CaLi₂O₄Pb (space group I-42m, No. 121), in the Li₂CaGeO₄ lattice; HSE06@PBE; calculated smallest direct gap 3.225 eV
KLiTe (space group P4/nmm, No. 129), P = 1 GPa; PBEsol; lowest optical phonon at the zone centre (negative if imaginary) 69.32 cm⁻¹; mean lattice thermal conductivity at 300 K 3.053 W/(m K); lattice thermal conductivity across the c axis at 300 K 3.678 W/(m K); lattice thermal conductivity along the c axis at 300 K 1.801 W/(m K); mean lattice thermal conductivity at 300 K with a single isotope of each element 3.205 W/(m K)
CuAu-ordered InGaP2 (space group P-4m2); MS2; volume 23.1 Å³ per atom
hexagonal lanthanum trichloride (space group P6₃/m, No. 176); HSE06@PBE; calculated smallest direct gap 6.744 eV [observed: band gap 7.0 eV]
AuGeLu (space group P6₃mc, No. 186); LDA (VWN) (remark: doubtful); density of states within about 0.2 eV of the Fermi level 0.143 states/eV per atom
SrMgSi (space group P-6m2); r2SCAN; energy of formation -0.32 eV per atom
L12 zirconium trialuminide (space group Pm-3m, No. 221); PBE (remark: doubtful); mean Fermi velocity 7.047 10⁵ m/s
Al2PSb (space group P-4m2), +0.75% uniaxial strain along [001]; PBEsol on HSE06 bands with spin–orbit coupling; hole mobility at 300 K (across the stress, on average) 771.6 cm²/(V s)